Calculated properties

| Compound | Space group | System | Method | Remark | Result | expt. |
|---|---|---|---|---|---|---|
| C2H4P4 | Cc | at 3 GPa | r2SCAN+D3(BJ) | - | volume per atom 13.2 Å³/atom | - |
| tetragonal niobium selenide (Nb2Se) | P4/nmm | biaxially strained by -1% in the (001) plane | SOGGA | - | density of electronic states g(E) within roughly 0.2 eV on either side of the Fermi level 0.710 states/eV per atom | - |
| monoclinic ordered Cd0.6Zn0.4Te | Cm | biaxially strained by -0.8% in the (100) plane | r2SCAN meta-GGA | - | cell length a 14.99 angstrom; lattice parameter b 4.459 angstrom; length of lattice vector c 10.96 angstrom; crystallographic density D_x 5.718 g/cc; average nearest-neighbor distance 2.698 angstrom; distance from zinc to the closest atom in its first coordination shell 2.637 angstrom | - |
| K2NaSmCl6 | Fm-3m | - | SCAN+rVV10 | - | net magnetic moment μ 0.50 μ_B/atom | - |
| monoclinic Ir2Co2PtAl5 intermetallic | C2/m | - | MS1 | - | density of electronic states g(E) within roughly 0.2 eV on either side of the Fermi level 0.318 states/eV per atom | - |
| Nb2Ni | Cmmm | Amm2 order | r2SCAN meta-GGA | - | crystallographic density D_x 8.741 g/cc; average nearest-neighbor distance 2.626 angstrom; cell length a 4.234 angstrom; lattice parameter b 12.70 angstrom; length of lattice vector c 3.455 angstrom | - |
| cubic niobium gallium germanide (Nb6GaGe) | Pm-3 | - | r2SCAN meta-GGA | - | formation energy per atom -0.29 eV/atom | - |
| tetragonal MnPt3Ni12 intermetallic | P4/mmm | - | r2SCAN+rVV10 | - | volume per atom 11.6 Å³/atom | - |
| CuFeS2 | I-4 | +4.5% uniaxial strain along [001], other dimensions held | HSE06 hybrid DFT | - | net magnetic moment μ 0.00 μ_B/atom | - |
| trigonal Ir2Rh3Ag intermetallic | P3m1 | +1.5% axial strain along [0001] at fixed cross-section | r2SCAN meta-GGA | - | density of electronic states g(E) within roughly 0.2 eV on either side of the Fermi level 1.257 states/eV per atom; energy relative to the unstrained structure 3.621 meV per atom; longitudinal stress in uniaxial tension (+) or compression (−) 5.359 GPa | - |
| orthorhombic OsB2 | Pmmn | - | rSCAN | - | calculated band-gap energy 0.00 eV | band gap 0 eV (orthorhombic, metallic, no gap) |
| cubic TaNi5 intermetallic | F-43m | - | HSE06 hybrid DFT | - | calculated band-gap energy 0.00 eV | - |
| ZrTa6Nb2 | P-3m1 | - | PET-OMat-S (machine-learned potential) | - | bulk elastic modulus 159 GPa | - |
| trigonal HfBaN2O8 | P-3 | - | DD-r2SCANH | - | calculated band-gap energy 7.32 eV | - |
| rhombohedral Sb2Sc2Se3Te3 | R3m | - | HSE06+D3 | - | calculated minimum direct band gap 0.936 eV | - |
| hexagonal BeSe (beryllium selenide) | P63/mmc | under 2 GPa pressure | r2SCAN meta-GGA | - | calculated minimum direct band gap 3.029 eV | BeSe (zincblende, F-43m) at ambient pressure: smallest direct gap 5.5 eV (direct gap at zone centre) |
| 3R-molybdenum disulphide | R3m | shear strain of +3% between the [1-100] and [0001] directions | non-SCC DFTB+LJ (tight binding) | doubtful | m_e* 0.85 m_e | MoS2 (P63/mmc): electron mass 0.85 m_e (approximate, electron-doped surface layer, density of order 1e13 cm-2, ARPES) |
| tetragonal CaCo2Sn2 intermetallic | I4/mmm | - | HSE06 hybrid DFT | - | volume per atom 19.6 Å³/atom | - |
| TiCuGa2 | Cmcm | on the lattice of ScCuGa2 | r2SCAN meta-GGA | - | θ_D from elastic constants 326.7 K | - |
| trigonal CrRbTeO6 | P312 | under 15 GPa pressure | r2SCAN+SOC | - | max. atomic spin moment m_s 1.105 μB; magnitude of the largest atomic orbital magnetic moment 0.004 μB | - |
| orthorhombic Ge2N2O | Cmc21 | ε_[010] = -2%, uniaxial | DFT (PBEsol) | - | m_h* (harmonic average over directions) 1.638 m_e; energy relative to the unstrained structure 2.512 meV per atom; longitudinal stress in uniaxial tension (+) or compression (−) -2.677 GPa | - |
| monoclinic lead yttrium niobium oxide (Pb2YNbO6) | C2/m | - | MACE-MPA-0 (machine-learned potential) | - | lowest zone-center optical phonon frequency (negative if imaginary) -49.53 cm-1 | - |
| trigonal Zn3Be3S4Te2 | P3m1 | - | HSE06 hybrid DFT | - | calculated minimum direct band gap 2.357 eV; m_h* (harmonic average over directions) 0.367 m_e | - |
| monoclinic strontium ruthenium iron oxide (Sr2RuFeO6) | C2/m | ε_[100] = -0.5%, uniaxial | r2SCAN meta-GGA | - | net magnetic moment μ 0.80 μ_B/atom | - |
| trigonal Ti3AsO2 | P-3m1 | - | HISS | without LO-TO splitting | highest-frequency Γ mode without LO–TO splitting 439 cm-1 | - |
| orthorhombic MgIr2Sn2 intermetallic | Pmmn | - | r2SCAN+rVV10+SOC | - | calculated band-gap energy 0.00 eV | - |
| tetragonal Y3Pd2Mg intermetallic | P4/mmm | cell parameters taken from Y3Pd2Al | HISS | - | density of electronic states g(E) within roughly 0.2 eV on either side of the Fermi level 0.648 states/eV per atom | - |
| hexagonal potassium tin arsenide (KSnAs) | P63mc | - | DFT (PBEsol) | - | m_e* 0.11 m_e | - |
| Pd2Cu2Sn | C2/m | +2% biaxial strain in the (001) plane | r2SCAN meta-GGA | - | density of electronic states g(E) within roughly 0.2 eV on either side of the Fermi level 0.376 states/eV per atom; energy relative to the unstrained structure 2.854 meV per atom; half-trace of the in-plane stress tensor (compression negative) 1.806 GPa | - |
| TiMnS8 | P422 | - | MACE-MPA-0 (machine-learned potential) | without LO-TO splitting | highest-frequency Γ mode without LO–TO splitting 360 cm-1 | - |
| triclinic NiCoRu2Sr4Si4 | P1 | - | MACE-MPA-0 (machine-learned potential) | - | volume per atom 23.9 Å³/atom | - |
| monoclinic VSn2S4Te2 | Cm | - | rev-vdW-DF2 | - | formation energy per atom -0.46 eV/atom | - |